{"formula": "Sc2Se", "sg": "I4/mmm", "case": "on the lattice of Sc2Te", "xc": "HSE", "remark": "without LO-TO splitting", "ω_max(Γ) [cm^-1]": 294}
{"formula": "InN", "case": "[1-100], [0001] shear strain component = +3%", "measured": "InN (F-43m): highest zone-centre phonon 457 cm⁻¹ (film, Raman scattering)", "xc": "GGA-PBEsol", "remark": "without LO-TO splitting", "ω_max(Γ) [cm^-1]": 559}
{"formula": "rhombohedral Ag₈SF₆", "sg": "R-3, no. 148", "case": "+0.5% (10-10) biaxial strain", "xc": "GGA-PBEsol", "remark": "without LO-TO splitting", "ω_max(Γ) [cm^-1]": 368}
{"formula": "tetragonal LiBSe₂", "sg": "I-42d, no. 122", "xc": "r²SCAN", "remark": "without LO-TO splitting", "ω_max(Γ) [cm^-1]": 606}
{"formula": "TiRuCoGa", "sg": "F-43m", "case": "at 4 GPa", "xc": "HISS", "remark": "without LO-TO splitting", "ω_max(Γ) [cm^-1]": 296}
{"formula": "trigonal Mg₂Al₂Se₃Te₂", "sg": "P-3m1, no. 164", "xc": "vdW-DF3-opt2", "remark": "without LO-TO splitting", "ω_max(Γ) [cm^-1]": 452}
{"formula": "cubic ZrRh₃", "sg": "Pm-3m, no. 221", "case": "using the TiRh₃ cell parameters", "xc": "GGA-PBEsol", "remark": "without LO-TO splitting", "ω_max(Γ) [cm^-1]": 264}
{"formula": "stannite Cu₂HgSnTe₄", "xc": "PET-OMAD-S (machine-learned potential)", "remark": "without LO-TO splitting", "ω_max(Γ) [cm^-1]": 180}
{"formula": "tetragonal ScNi₅Al₄", "sg": "P4/mmm, no. 123", "xc": "MACE-MPA-0 (machine-learned potential)", "remark": "without LO-TO splitting", "ω_max(Γ) [cm^-1]": 340}
{"formula": "cubic AgSn₂", "sg": "Fm-3m, no. 225", "xc": "PET-OMat-S (machine-learned potential)", "remark": "without LO-TO splitting", "ω_max(Γ) [cm^-1]": 110}
{"formula": "NbS2", "sg": "P63/mmc", "measured": "NbS2 (3-layer polytype, R3m): highest zone-centre phonon 450 cm⁻¹ (Raman spectroscopy)", "xc": "HSE06+D3(BJ)", "remark": "without LO-TO splitting", "ω_max(Γ) [cm^-1]": 448}
{"formula": "monoclinic Zn₅NiO₆", "sg": "C2/m, no. 12", "case": "[100], [010] shear strain component = +1.5%", "xc": "PET-OMat-S (machine-learned potential)", "remark": "without LO-TO splitting", "ω_max(Γ) [cm^-1]": 487}